First-principles data

Experiment gives unstrained In2Te3 (F-43m) a volume of 35.18 Å³/atom (diffraction). We ran BEEF-vdW on In2Te3 in No. 36 (+1% (001) biaxial strain) and found that its volume is 37.8 Å³/atom.

When Mg3Pb3Se5Te in P3m1 is calculated with r2SCAN, the volume is 32.9 Å³/atom.

Measurements on unstrained SnCaO3 (orthorhombic perovskite, Pnma) find a band gap of 4.4 eV. When SnCaO3 in No. 127 (with the lattice vectors of CaZrO3) is calculated with N12-SX, the computed bandgap energy is 3.49 eV.

We ran LAK on Pd5Co in No. 65 and found that its electronic DOS in a window of about ±0.2 eV centered on the Fermi energy is 0.971 states/eV per atom, its spin polarisation of the electronic states near the Fermi level is -70.56 % and its maximum local spin moment is 2.326 μ_B.

When Zn2Au in No. 71 (with the lattice vectors of AuAg2) is calculated with LDA (VWN), the electronic DOS in a window of about ±0.2 eV centered on the Fermi energy is 0.282 states/eV per atom.

When ScHgIn2 in P4/mmm is calculated with MACE-MPA-0 (machine-learned potential) (remark: without LO-TO splitting), the highest-frequency Γ mode without LO–TO splitting is 173 cm-1.

When CoSi4O10 in No. 130 is calculated with BEEF-vdW, the maximum local spin moment is 1.961 μ_B.

We ran PBEsol on CoAl in P213 (on the lattice of PtAl) and found that its net magnetization is 0.42 μB/atom.

When Zn2Cu2AgAu2 in No. 12 is calculated with PET-OMat-S (machine-learned potential), the volume is 15.1 Å³/atom.

When Ba2CuP2 in Cmc21 is calculated with PET-MAD-S 1.6 (machine-learned potential), the lowest zone-centre optic mode frequency (negative when imaginary) is 55.92 cm-1.

When KHgN3O6 in R3 is calculated with HSE06, the computed min. direct gap is 3.811 eV.

When C6H18B3Cl6N3Pb3 in No. 161 is calculated with HSE06+D3(BJ), the elastic stiffness c33 is 15.56 GPa, the elastic stiffness c44 is 4.59 GPa and the polycrystalline Poisson's ratio ν (Hill average) is 0.275.

We ran optB86b-vdW on CoNb5Si2 in No. 115 and found that its electronic DOS in a window of about ±0.2 eV centered on the Fermi energy is 0.721 states/eV per atom.

When Cu6InSn in P-6m2 (-1.5% biaxial strain in the (0001) plane) is calculated with PET-OMat-S (machine-learned potential), the E_strained − E_unstrained is 3.474 meV per atom and the average in-plane normal stress (+ tensile, − compressive) is -2.590 GPa.

We ran PET-MAD-S 1.6 (machine-learned potential) on Pd2Pt2Ba2P3 in No. 119 and found that its enthalpy of formation is -0.97 eV per atom.

When Ni3In2Bi in P6/mmm (P6/mmm order with 33% unlike pairs) is calculated with r2SCAN (remark: doubtful: a label or description may not fit the structure that was computed), the electronic DOS in a window of about ±0.4 eV centered on the Fermi energy is 0.473 states/eV per atom and the energy relative to the P-6m2 ordering is 24.98 meV per atom.

We ran rev-vdW-DF2 on CCl2F3I in No. 64 (under uniaxial strain of -1.2% in the [001] direction) and found that its electron effective mass is 3.48 m_0.

We ran WC on Ga2Pu in No. 191 (+1.5% (11-20) biaxial strain) and found that its net magnetization is 1.87 μB/atom.

When Sn2As2Te5 in No. 156 (P3m1 site ordering, fraction of unlike pairs = 21%) is calculated with rev-vdW-DF2, the electronic DOS in a window of about ±0.4 eV centered on the Fermi energy is 0.212 states/eV per atom and the total energy minus that of the P-3m1 configuration in which 29% of pairs are unlike is 2.999 meV per atom.

When Cd3Tm in No. 221 is calculated with HSE06, the computed bandgap energy is 0.00 eV.

We ran r2SCAN on a 2D sheet of CrOCl (in-plane uniaxial ε = +1%, ⊥ shortest lattice translation) and found that its net magnetization is 1.00 μB/atom.

Measurements on ZnSe (F-43m) find a volume of 22.76 Å³/atom (diffraction). When ZnSe in No. 87 is calculated with PBEsol, the volume is 26.8 Å³/atom.

Experiment gives Cd0.4Zn0.6Te (alloy, zinc blende, F-43m) an optical gap of 1.7 eV (film, direct; thermally evaporated, annealed at 400 C in Ar, UV-VIS-NIR spectroscopy). When Zn3Cd2Te5 in No. 119 is calculated with WC, the computed bandgap energy is 0.91 eV.

When GaNiMg in No. 107 is calculated with PET-OMat-S (machine-learned potential), the bulk modulus is 80 GPa.